First-principles data

rSCAN gives CaMgCuO3 [Imm2, No. 44] (P = 12 GPa) a D(E) averaged from about 0.2 eV below to about 0.2 eV above EF of 0.111 states/eV per atom.
DFT (r2SCAN) predicts that cubic GdNiSb has a volume of 21.6 A^3/atom.
DFT-PBE gives Ti3MoN2 [C2221, No. 20] a formation energy of -1.08 eV atom⁻¹.
DFT (LDA) gives LiPdGaF6 [P-31c, No. 163] a D(E) averaged from about 0.4 eV below to about 0.4 eV above EF of 0.557 states/eV per atom.
DFT (LDA) predicts that CdMnSeTe [R3m, No. 160] (+2% strain applied along the [0001] axis) (remark: not the ground state; doubtful: the gap is so narrow that the bands may be inverted) has an electron effective mass m* of 0.68 m_e.
PBE0@PBE predicts that ordered Hf0.75Zr0.25O2 [P-4m2, No. 115] has a computed lowest direct bandgap of 7.131 eV.
DFT-PBEsol gives PdPt3SiGe3 [Pm, No. 6] (lattice fixed to that of PdNi3SiGe3) a computed energy gap of 0.00 eV.
When unstrained LaSn3 (Pm-3m) is measured, the band gap is 0 eV (a metal, no gap). DFT-PBEsol gives LaSn3 [Pm-3m] (on the lattice of LaPb3) a computed energy gap of 0.00 eV.
PBE+D3 gives ordered In0.5Ga0.5O [R3m, No. 160] a computed lowest direct bandgap of 0.320 eV.
DFT (LDA) predicts that Cs2NaInI6 [P4/mmm] (at 1.5 GPa) has a computed energy gap of 0.00 eV.
DFT-PBE gives ordered Sc0.5In0.25Al0.25N [R-3m, No. 166] a volume of 11.2 A^3/atom.
PET-OMat-S (machine-learned potential) gives InScZnO4 [R3m, No. 160] (biaxial ε∥ = -0.8%, (11-20) plane) a volume of 13.0 A^3/atom.
DFT-PBE predicts that Cu7Ga [P2/m, No. 10] has a formation energy of -0.02 eV atom⁻¹.
When unstrained ZrOS (cubic, P213) is measured, the density is 4.87 g/cm³. DFT-PBE gives PbFCl-type ZrOS (biaxial ε∥ = +2%, (001) plane) a lattice parameter along the a axis of 3.683 Å, a lattice constant c of 6.296 Å, a D_calc of 5.416 g cm⁻³, an avg. NN distance rNN of 2.382 Å, a d_min(O–first shell) of 2.216 Å and a longest O bond length in the first coordination shell of 2.216 Å.
DFT-PBEsol predicts that Cs3BrI2 [P4/mmm] has a volume of 43.3 A^3/atom.
DFT-PBEsol predicts that a 2D sheet of InSbSeTe2 (remark: doubtful) has an ionization energy of 5.41 eV.